DFT results

formula & symmetry & system & theory & remark & result & experiment \\
\hline
Pd$_{3}$Au$_{5}$ & P4mm & - & EAM (force field) & - & bulk modulus 175 GPa & - \\
ScBN$_{2}$ & P$\bar{3}$m1 & using the AlBN$_{2}$ cell parameters & GGA-PBE & doubtful & density of states within about 0.2 eV of the Fermi level 0.506 states/eV per atom & - \\
Y2ScInN4 & R3m & -4.5% biaxial strain in the (0001) plane & GGA-PBE & - & lattice constant a 3.235 Å; lattice constant c 33.38 Å; density 6.484 g/cm³; mean distance to the nearest neighbour 2.308 Å; shortest distance from In to its first shell of neighbours 2.314 Å; longest distance from In to its first shell of neighbours 2.338 Å & - \\
Ni & Fm-3m & +1.5% biaxial strain in the (001) plane & GGA-PBE & - & density 8.841 g/cm³; mean distance to the nearest neighbour 2.485 Å; shortest distance from Ni to its first shell of neighbours 2.485 Å; longest distance from Ni to its first shell of neighbours 2.525 Å; strain normal to the (001) plane -1.738 % & unstrained Ni (fcc, Fm-3m): density 8.85 g/cm³ \\
HfZr$_{2}$TiO$_{8}$ & Pm & (001)-plane biaxial strain: +1.5% & WC & - & theoretical band gap 3.27 eV & - \\
ZrTa2Si6 & C222 & -2.4% biaxial strain in the (010) plane, other dimensions held & SevenNet-l3i5 (machine-learned potential) & - & energy relative to the unstrained cell 26.41 meV/atom; mean in-plane stress, positive in tension -12.38 GPa & - \\
Mo & - & biaxially strained by +1.5% in the (001) plane, cell otherwise fixed & PW91 & - & theoretical band gap 0.00 eV & unstrained Mo (Im-3m): band gap 0 eV (a metal, no gap) \\
chalcopyrite CuGaSe2 & I-42d & +0.5% uniaxial strain along [110] & MACE-MPA-0 (machine-learned potential) & - & energy relative to the unstrained cell 0.124 meV/atom; uniaxial stress, positive in tension 0.349 GPa & - \\
VNbN & P3m1 & - & PET-OMat-S (machine-learned potential) & - & elastic constant C44 64.45 GPa; Poisson's ratio (Hill average) 0.327; longitudinal speed of sound in a polycrystal 6.951 km/s; transverse speed of sound in a polycrystal 3.524 km/s; elastic Debye temperature 509.0 K & - \\
Ag3Cu3AlSn & Pm & +3.6% biaxial strain in the (001) plane & r²SCAN & - & longest distance from Ag to its first shell of neighbours 3.005 Å & - \\
wurtzite HgS & P63mc & -2.4% uniaxial strain along [11-20] & Stillinger-Weber (force field) & without LO-TO splitting & highest zone-center phonon 353 cm⁻¹ & unstrained HgS (P3121): highest zone-centre phonon 342 cm⁻¹ (Raman and infrared spectroscopy) \\
IrRh$_{2}$Al$_{3}$ & C2/m & (001)-plane biaxial strain: -3.6% & DFT-LDA & doubtful: the average over energy may be far from the value at the Fermi level itself, and can even change the other way & density of states within about 0.4 eV of the Fermi level 0.275 states/eV per atom & - \\